LDA gives B2 AgSc (110) in Pm-3m (d_slab = 14.4 Å) a D(E) averaged from about 0.2 eV below to about 0.2 eV above E_F of 1.049 states/eV per atom.
PBE+D3(BJ) gives As_S (next to 3 Mo) in VMoS4 in P-6m2 (substituted fraction x = 1/16) a ΔE_sub of 1.94 eV.
HSE06@PBE gives a two-dimensional (2D) nanosheet of ordered In0.75Ga0.25Se in P2_1/m (layer number N = 1) a calculated lowest direct bandgap of 2.388 eV.
LDA predicts that S substituting for Br in SiPBr in Ima2 (1 in 10) (remark: doubtful: it includes the strain energy of another functional's geometry) has a ΔE_sub of 0.48 eV.
r²SCAN predicts that the (110) surface of SrCaPCl in P4/mmm (6.1 Å film) has an electron affinity χ of 2.20 eV.
PBE gives AuYGe (11-20) in P6_3mc (d_slab = 6.7 Å) a WF of 4.19 eV.
rVV10 gives neutral V_O (site 6 of 6) in ordered W0.5Mo0.5O3 in Pm (32-atom supercell, referenced to the pure elements) a formation energy E_f of 3.61 eV.
HSE06 predicts that a (11-20)-oriented film of PdTe (around 10 angstroms thick, outermost palladium swapped out for platinum) has a WF of 4.99 eV.
PBE predicts that N substituting for O (4-fold site) in LiMgVO4 in Cmcm (1 in 16) has an a of 5.722 Å, a lattice parameter b of 8.688 Å, a lattice parameter c of 6.297 Å, an avg. dopant–NN distance of 1.809 Å and a volume change per atom of 1.185 %.
LDA gives D03 Fe3Si (110) (d_slab = 7.8 Å) a D(E) averaged from about 0.2 eV below to about 0.2 eV above E_F of 0.991 states/eV per atom, a spin polarization near the Fermi level of -16.57 % and a largest local magnetic moment (spin contribution) of 2.483 Bohr magnetons.
r²SCAN predicts that ZnCa3O4 in P-43m has a cell volume per atom of 16.1 Å3/atom.
PBE predicts that OsMo (11-20) in P-6m2 (d_slab = 9.6 Å) (remark: doubtful: it includes the strain energy of another functional's geometry) has a γ_surf of 2.99 J/m².
GLLB-SC gives a two-dimensional (2D) nanosheet of ordered W0.5Mo0.5S2 in Cm (layer number N = 1) a calculated lowest direct bandgap of 2.352 eV. In experiments on bulk W0.5Mo0.5S2 (alloy, 2H, P63/mmc), the smallest direct gap is 1.94 eV (80 K, reflectance spectroscopy).
HSE06@PBE predicts that Na2KSbS4 in I-42m has a calculated lowest direct bandgap of 3.072 eV.
MS2 gives SnRbCsCl6 in F-43m an average electron effective mass of 0.55 m0.
r²SCAN predicts that ordered Ga0.6Al0.4P0.8As0.2 (010) in Cm (d_slab = 7.8 Å) has a valence band maximum below the vacuum level of 5.72 eV.
LDA gives ordered PbTe0.5S0.5 (11-20) in R-3m (d_slab = 8.9 Å) an electron affinity χ of 3.91 eV.
PBEsol gives half-Heusler SnNiTi (110) in F-43m (d_slab = 4.1 Å) an electron affinity χ of 4.17 eV.
PBE predicts that neutral Ir_Cu in Al4Cu2CoIr in Cmm2 (32-atom supercell, referenced to the pure elements) has a formation energy E_f of -0.44 eV.
PBE predicts that B1 BaS (110) (d_slab = 13.3 Å) has an electron affinity χ of 1.78 eV. In experiments on BaS (cubic, Fm-3m), the electron affinity is 0.84 eV (800 K).
PBEsol gives ordered Na0.5Li0.5YSe2 (010) in C2/m (d_slab = 10.1 Å) a valence band maximum below the vacuum level of 4.67 eV.
LDA gives a neutral Hf vacancy in a sheet of HfSe2 (36-atom cell) a WF of 6.31 eV.
r²SCAN gives TiYGe in P4/nmm a D(E) averaged from about 0.4 eV below to about 0.4 eV above E_F of 0.913 states/eV per atom.
PBEsol gives neutral V_Si in ScLaSi2O7 in C2 (33-atom supercell, referenced to the pure elements) (remark: doubtful: it includes the strain energy of another functional's geometry) a formation energy E_f of 12.39 eV.